First-principles data

At the GFN1-xTB (tight binding) level, a neutral B monovacancy (site 3 of 5) in B5NP4 (Cm) (supercell size: 30 atoms) shows a computed largest gap near E_F of 1.921 eV and a computed energy gap between occupied and unoccupied states of 0.000 eV.
At the HSEsol level, ordered MoS0.5Se1.5 (P-3m1) shows a computed largest gap near E_F of 1.090 eV and a computed energy gap between occupied and unoccupied states of 1.090 eV.
At the DFT-LDA level, In substituting for Ti in HfTiS4 (P3m1) (1 in 4) shows a computed largest gap near E_F of 0.304 eV and a computed energy gap between occupied and unoccupied states of 0.000 eV.
At the HSE06@PBE level, a Zr substitutional on Hf in HfSnS3Se (P3m1) (substituted fraction x = 1/4) shows a computed largest gap near E_F of 1.180 eV and a computed energy gap between occupied and unoccupied states of 1.180 eV.
According to LDA+U, a neutral Hf monovacancy in ordered Hf0.5Ti0.5O2 (Pmc21) (supercell size: 24 atoms) has a computed largest gap near E_F of 2.372 eV and a computed energy gap between occupied and unoccupied states of 0.413 eV. When Hf0.5Ti0.5O2 (orthorhombic, Pbcn) is measured, the optical gap is 3.42 eV (film, as deposited, indirect allowed transition, XPS Hf:Ti 0.48:0.52, optical absorption).
According to DFT (r2SCAN), Be8SbTe7 (Fmm2) (pair in the close arrangement) has a computed largest gap near E_F of 1.103 eV and a computed energy gap between occupied and unoccupied states of 0.359 eV.
At the HSE06@PBE level, a neutral Se monovacancy (site 2 of 4) in ordered InSe0.5S0.5 (P1) (supercell size: 32 atoms) shows a computed largest gap near E_F of 0.972 eV and a computed energy gap between occupied and unoccupied states of 0.972 eV.
According to DFT (PBEsol), a neutral K vacancy (5-fold site) in K4PtNiH4 (P4/mmm) (30-atom cell) has a computed largest gap near E_F of 0.466 eV and a computed energy gap between occupied and unoccupied states of 0.000 eV.
At the LAK level, S substituting for As in Al2PAs (R3m) (under +1.2% of biaxial strain in the (0001) plane ({111} on the underlying cubic axes), 1 in 7) shows a computed largest gap near E_F of 2.194 eV and a computed energy gap between occupied and unoccupied states of 0.000 eV.
At the hybrid DFT (HSE06) level, a neutral Se-on-Te antisite in a sheet of Sb2Se2Te (supercell size: 35 atoms) shows a computed largest gap near E_F of 1.087 eV and a computed energy gap between occupied and unoccupied states of 1.087 eV.
At the DFT (PBE) level, VCoSi (F-43m) shows a computed largest gap near E_F of 0.562 eV and a computed energy gap between occupied and unoccupied states of 0.562 eV.
According to DFT (PBE), ZnGa2S2Se2 (Cmm2) has a computed largest gap near E_F of 1.470 eV and a computed energy gap between occupied and unoccupied states of 1.470 eV.
According to GLLB-SC, Sb substituting for P in zinc-blende InP (F-43m) (1 in 16) has a computed largest gap near E_F of 0.980 eV and a computed energy gap between occupied and unoccupied states of 0.980 eV. Experiment gives undoped InP (F-43m) a band gap of 1.35 eV (300 K).
According to DFT-LDA, a neutral Rb interstitial in RbBr (P4/mmm) (under +1% of biaxial strain in the (001) plane, 32-atom cell) has a computed largest gap near E_F of 3.944 eV and a computed energy gap between occupied and unoccupied states of 0.000 eV. Measurements on undoped RbBr (rock salt, Fm-3m) find a band gap of 7.2 eV (mostly low-temperature values).
According to PBE+D3(BJ), neutral O at an interstitial site in beta-indium(II) selenide (32-atom supercell at -4.5% (0001) epitaxial strain) has a computed largest gap near E_F of 0.884 eV and a computed energy gap between occupied and unoccupied states of 0.884 eV. When InSe (P63/mmc) is measured, the band gap is 1.34 eV (as the energy of the lowest free exciton, at 17 K, by optical absorption, on a single crystal).
At the hybrid DFT (HSE06) level, ScInAl2O6 (R3) shows a computed largest gap near E_F of 5.224 eV and a computed energy gap between occupied and unoccupied states of 5.224 eV.
According to hybrid DFT (HSE06), a Se substitutional on Te (next to 3 Sb) in GST-124 (R3m) (substituted fraction x = 1/16) has a computed largest gap near E_F of 0.309 eV and a computed energy gap between occupied and unoccupied states of 0.309 eV.
According to hybrid DFT (HSE06), a 2D sheet of B6C3SeS2 has a computed largest gap near E_F of 2.148 eV and a computed energy gap between occupied and unoccupied states of 2.148 eV.
According to PBE+D3, a Cl substitutional on Se (site 2 of 3) in ordered GaTe0.25Se0.75 (P3m1) (8.33% Cl doping) has a computed largest gap near E_F of 0.220 eV and a computed energy gap between occupied and unoccupied states of 0.000 eV.
According to SCAN, a neutral O monovacancy (site 4 of 4) in Sn2GeSiO8 (Cmm2) (supercell size: 24 atoms) has a computed largest gap near E_F of 1.921 eV and a computed energy gap between occupied and unoccupied states of 1.921 eV.
According to PBE+D3(BJ), Te substituting for Se (site 3 of 3) in W2SSe3 (P-6m2) (1 in 18) (remark: doubtful) has a computed largest gap near E_F of 0.544 eV.
According to hybrid DFT (HSE06), Ca3BAsO3 (P63/mmc) has a computed largest gap near E_F of 2.940 eV and a computed energy gap between occupied and unoccupied states of 2.940 eV.
At the PW91 level, a N substitutional on C (site 3 of 3) in 6H-carborundum (substituted fraction x = 1/24) shows a computed largest gap near E_F of 1.398 eV and a computed energy gap between occupied and unoccupied states of 0.000 eV. Experiment gives undoped SiC (6H, P63mc) a band gap of 2.86 eV (300 K).
At the DFT (r2SCAN) level, As substituting for N (site 1 of 6) in InGa5N6 (P3m1) (1 in 18) shows a computed largest gap near E_F of 1.103 eV and a computed energy gap between occupied and unoccupied states of 1.103 eV.
At the revPBE level, NaH (Fm-3m) shows a computed largest gap near E_F of 4.000 eV and a computed energy gap between occupied and unoccupied states of 4.000 eV.
According to hybrid DFT (HSE06), a neutral As monovacancy (next to 2 Al and 2 Ga) in ordered Ga0.75Al0.25As (Amm2) (supercell size: 32 atoms) has a computed largest gap near E_F of 0.645 eV, a computed energy gap between occupied and unoccupied states of 0.000 eV, a total spin moment per cell of 0.998 μ_B and a largest atomic spin magnetic moment of 0.072 μ_B. In experiments on Ga0.75Al0.25As (alloy, F-43m), the band gap is 1.81 eV (film, 300 K, direct, reflectivity).
At the PBE+D3(BJ) level, W3MoS4Se4 (P3m1) shows a computed largest gap near E_F of 0.702 eV and a computed energy gap between occupied and unoccupied states of 0.702 eV.
At the PBE+D3(BJ) level, a neutral Te vacancy (site 3 of 5) in Mg2Cd3Te5 (Cm) (30-atom cell) shows a computed largest gap near E_F of 0.937 eV and a computed energy gap between occupied and unoccupied states of 0.937 eV. In experiments on Cd0.6Mg0.4Te (alloy, F-43m), the band gap is 2.35 eV (film, 5 K).
According to PBE0, a P substitutional on O (site 4 of 8) in HfZrTi2O8 (Pmm2) (substituted fraction x = 1/16) has a computed largest gap near E_F of 2.700 eV, a computed energy gap between occupied and unoccupied states of 2.700 eV, a total spin moment per cell of 1 μ_B and a largest atomic spin magnetic moment of 0.469 μ_B.
At the DFT (PBE) level, a Mg substitutional on Tl in tetragonal thallium indium telluride (substituted fraction x = 1/8) shows a computed largest gap near E_F of 0.917 eV and a computed energy gap between occupied and unoccupied states of 0.000 eV. In the lab, undoped TlInTe2 (I4/mcm) shows a band gap of 0.86 eV (indirect).
According to PBE+D3, a neutral O vacancy (site 4 of 4) in GeSi3O8 (C2) (24-atom cell) has a computed largest gap near E_F of 4.556 eV and a computed energy gap between occupied and unoccupied states of 4.556 eV.
At the rev-vdW-DF2 level, a P substitutional on S (site 3 of 6) in Cd2HgS3 (P3m1) (substituted fraction x = 1/18) shows a computed largest gap near E_F of 0.204 eV and a computed energy gap between occupied and unoccupied states of 0.000 eV.